Simulation summary

r2SCAN+SOC run on NiAg5In4 (space group C2/m, #12) finished: density of states within about 0.2 eV of the Fermi energy = 0.411 states/eV per atom
rSCAN run on KRhF6 (space group R-3, #148) finished: largest atomic spin magnetic moment = 0.999 μ_B
DFT-r2SCAN run on Sr3MoSe6 (space group C2/m, #12) finished: mean atomic volume = 29.6 Å³ per atom
PET-OMat-S (machine-learned potential) run on In4SnC2Se (space group P-6m2, #187) finished: elastic stiffness constant C44 = 20.66 GPa, ν_VRH = 0.298, polycrystalline P-wave velocity = 3.968 km/s, transverse acoustic velocity v_T in polycrystalline form = 2.127 km/s, θ_D from the mean sound velocity = 261.6 K
MACE-MPA-0 (machine-learned potential) run on Fe2Te3 (space group R-3, #148) finished: minimum optical phonon frequency ω_min at the Γ point (imaginary modes negative) = 65.23 cm^-1
DFT-r2SCAN run on Au3Al (space group I4/mmm, #139), in the Pd3Al lattice finished: mean distance to the closest neighbouring atom = 2.705 Å, mean bond length between the Au site and its 12 nearest neighbours = 2.749 Å
WC run on Pb3CdSe4 (space group I4/mmm, #139), P = 6 GPa finished: mean atomic volume = 25.2 Å³ per atom
DFT-r2SCAN run on Mg2Sc2Ti (space group I4/mmm, #139) finished: E_form = -0.02 eV/atom
r2SCAN+D3(BJ) run on NbVI6 (space group P-31m), -0.75% uniaxial strain along [11-20] finished: mean atomic volume = 35.9 Å³ per atom
DFT (LDA) run on GaAl7P2As6 (space group Pm, #6), -1% isotropic strain within the (100) plane finished: average electron effective mass = 0.32 m_0
M11-L run on La6Al2NO (space group Fm-3m, #225), -1% isotropic strain within the (110) plane finished: calculated band-gap energy = 0.00 eV
HSE06+D3 run on Al6Se5S (space group P3m1, #156), -1.5% isotropic strain within the (0001) plane finished: calculated E_g (direct) = 3.244 eV, direction-averaged hole mass m_h (harmonic mean) = 0.629 m_0, E_strained − E_unstrained = 4.517 meV per atom, average in-plane normal stress (+ tensile, − compressive) = -1.928 GPa
MS2 run on palmierite-type Ba3Nb2O8 finished: mean atomic volume = 17.5 Å³ per atom; vs experiment: volume = 17.29 Å³/atom (diffraction)
DFT-PBEsol run on Mg2Sc6O (space group Fm-3m, #225), P = 4.5 GPa finished: density of states within about 0.2 eV of the Fermi energy = 1.023 states/eV per atom
DFT-r2SCAN run on GaBiS2 (space group C2/c, #15) finished: density of states within about 0.4 eV of the Fermi energy = 0.101 states/eV per atom
DFT-HSE06 run on La2MnZnAs2S2 (space group P-4m2, #115) finished: calculated band-gap energy = 0.81 eV